First-principles data

[r²SCAN] PdPbSe₂O₆ (space group C2/c): electron band mass = 1.77 m_0
[r²SCAN] Fe7Pd3 (space group P3m1), on the lattice of Fe7Co3: DOS near EF (about ±0.2 eV) = 0.834 states/eV per atom, spin polarisation near the Fermi level = -65.86 %, largest atomic spin magnetic moment = 2.865 μB
[GGA-PBEsol] body-centered cubic Mo, -2.25% biaxial strain in (111), no Poisson relaxation: DOS near EF (about ±0.2 eV) = 0.603 states/eV per atom, ⟨vF⟩ = 8.377 10⁵ m/s, strain-induced change in total energy = 33.67 meV/atom, average in-plane normal stress (+ tensile, − compressive) = -15.72 GPa
[MACE-MPA-0 (machine-learned potential)] GaYbLi (space group P-6m2): VRH shear modulus G = 16.39 GPa, isotropic Young's modulus in the Voigt–Reuss–Hill (VRH) scheme = 41.85 GPa, c11 = 54.78 GPa, c12 = 19.48 GPa, c13 = 19.24 GPa, c33 = 55.99 GPa
[rev-vdW-DF2] InSeF (space group C2/m): incompressibility = 27 GPa
[GGA-PBEsol] PrRhNiPbSb (space group P4/nmm): net spin moment = 0.5 μB/atom
[WC] Au₇Ir (space group Fm-3m): DOS near EF (about ±0.2 eV) = 0.568 states/eV per atom
[PBEsol+SOC] PtCr₂WC (space group P4/mmm), +1% biaxial strain in (001), no Poisson relaxation: theoretical electronic band gap = 0.0 eV
[GFN1-xTB (tight binding)] MoWNbSe₆ (space group Cm), -2% biaxial strain parallel to (010): DOS near EF (about ±0.2 eV) = 0.787 states/eV per atom
[r²SCAN] Sc3HfN4 (space group Cmmm): mean atomic volume = 11 Å³/atom
[HSE] SnCdCu₂S₂Se₂ (space group Pc): mean atomic volume = 23 Å³/atom
[BEEF-vdW] Pb5SnS6 (space group P2/m): mean atomic volume = 27 Å³/atom
[r²SCAN] Ni2In-type SrF₂, P = 3 GPa: mean atomic volume = 13 Å³/atom [measured: SrF2 (Fm-3m) at ambient pressure: volume = 16.26 Å³/atom (diffraction)]
[rSCAN] CoIr₃Ru₂ (space group Amm2): net spin moment = 0.3 μB/atom
[MACE-MPA-0 (machine-learned potential)] Fe₃Ti₁₃ (space group Amm2): VRH shear modulus G = 36.31 GPa, isotropic Young's modulus in the Voigt–Reuss–Hill (VRH) scheme = 98.76 GPa, Hill-averaged Poisson ratio = 0.360, longitudinal sound velocity vl (polycrystalline) = 5.590 km/s, vt (polycrystal) = 2.616 km/s, θD from elastic constants = 352.1 K
[MACE-MPA-0 (machine-learned potential)] ZrHfB (space group P2/m), +0.8% biaxial strain parallel to (001): mean atomic volume = 17 Å³/atom
[GGA-PBEsol] CsIrF6 (space group R-3m), +1.5% uniaxial strain along [0001], other dimensions held: spin polarisation near the Fermi level = -100 %, largest atomic spin magnetic moment = 1.235 μB, strain-induced change in total energy = -0.158 meV/atom, uniaxial stress (tension positive) = 0.395 GPa
[DFT-LDA] beta-InSe, +1% [0001] uniaxial strain: strain-induced change in total energy = 0.387 meV/atom, uniaxial stress (tension positive) = 0.405 GPa
[HSE] Ba₃N (space group Cmme): lowest zone-center optical phonon frequency (negative if imaginary) = -39.68 1/cm
[GGA-PBEsol] Au₂YMg (space group P4/mmm): longitudinal sound velocity vl (polycrystalline) = 3.534 km/s, vt (polycrystal) = 1.754 km/s, θD from elastic constants = 216.2 K
[PET-OMat-S (machine-learned potential)] NiSc₂Mg (space group P4/mmm): incompressibility = 62 GPa
[CHGNet 0.3.0 (machine-learned potential)] Mo₃S₄ (space group R-3): mean atomic volume = 20 Å³/atom [measured: volume = 18.99 Å³/atom (diffraction)]
[GGA-PBEsol] Ti3Nb2V2N7 (space group R3m), at 5 GPa: mean atomic volume = 9 Å³/atom
[SevenNet-0 (machine-learned potential)] Mo2Co (space group I4/mcm), -0.75% uniaxial strain along [110]: mean atomic volume = 14 Å³/atom